Simulation summary

| Formula | Symmetry | Case | Theory | Remark | Calculated direct band gap [eV] | experiment |
|---|---|---|---|---|---|---|
| ordered Hf0.5Zr0.5SnS4 | Pm | - | r2SCAN+D3(BJ)-ATM | - | 1.628 | - |
| AlInO3 | R3m | - | HSEsol | - | 3.790 | - |
| ferruccite (NaBF4) | Cmcm | (001) surface, 3.4 Å film | DFT-PBE | - | 7.814 | - |
| PdPtSe2S2(010) surface | P21/c | 5.6 Å slab | HSE06@PBE | - | 0.863 | - |
| 4H-tin disulfide | - | 2D sheet, 2L | optB86b-vdW | - | 1.619 | bulk SnS2 (CdI2 type, P-3m1): smallest direct gap = 2.88 eV (single crystal, forbidden direct transitions, optical absorption) |
| RbKLa2Te4 | C2/m | (010) surface, 7.1 Å film | vdW-DF-cx | - | 1.137 | - |
| beta-molybdenum disilicide | P6222 | - | rev-vdW-DF2 | doubtful: the gap is so narrow that the bands may be crossed or inverted | 0.533 | - |
| cadmium chloride | R-3m | - | hybrid DFT (HSE06) | - | 4.860 | band gap = 6.4 eV (single crystal, near-normal-incidence reflectance) |
| Ti2FeP2Cl2(010) surface | Cm | 8.2 Å slab | DFT-PBE | doubtful: the gap is so narrow that the bands may be crossed or inverted | 0.065 | - |
| B4N3P | Cm | - | HSE06@PBE | - | 2.944 | - |
| Al4GeO8(001) surface | C2/m | 7.6 Å slab | HSE06@PBE | - | 3.702 | - |
| ordered Ca0.5Ba0.5S(11-20) surface | R-3m | 4.2 Å slab | HSE06@PBE | - | 3.624 | - |
| SnSiO4 | P21/c | (010) surface, 4.6 Å film | PBEsol+D3 | - | 2.139 | - |
| MoSeTe | R3m | sheet, 2 layers | HSE06@PBE | - | 1.475 | - |
| ordered InP0.5As0.5(11-20) surface | P3m1 | 4.2 Å slab | HSE06@PBE | - | 2.484 | - |
| SnPtS4 | C2/m | sheet, 2 layers | DFT (LDA) | - | 1.247 | - |
| Cd2PCl(11-20) surface | R3m | 10.8 Å slab | HSE06+D3(BJ) | - | 1.648 | - |
| ordered Ga0.4Al0.6Sb(100) surface | Imm2 | 4.4 Å slab | DFT-PBEsol | - | 1.290 | - |
| ScHO2 | Cmc21 | 2D sheet, 3L | hybrid DFT (HSE06) | - | 5.459 | - |
| galena (PbS) | Fm-3m | (001) surface, 17.7 Å film | hybrid DFT (HSE06) | - | 1.461 | bulk PbS (rocksalt, Fm-3m): smallest direct gap = 0.41 eV (300 K) |
| Al3NPAs(11-20) surface | P3m1 | 7.3 Å slab | DFT-PBEsol | - | 1.250 | - |
| zinc-blende BP | F-43m | (110) surface, 6.4 Å film | DFT (LDA) | - | 1.423 | BP (F-43m): smallest direct gap = 4.25 eV (film, photo- and electroreflectance) |
| tetragonal scheelite bismuth vanadate(001) surface | I41/a | 5.8 Å slab | DFT-PBEsol | - | 2.666 | - |
| Sn2HfSSe5 | Cm | 2D sheet, 2L | HSE06@PBE | - | 1.466 | - |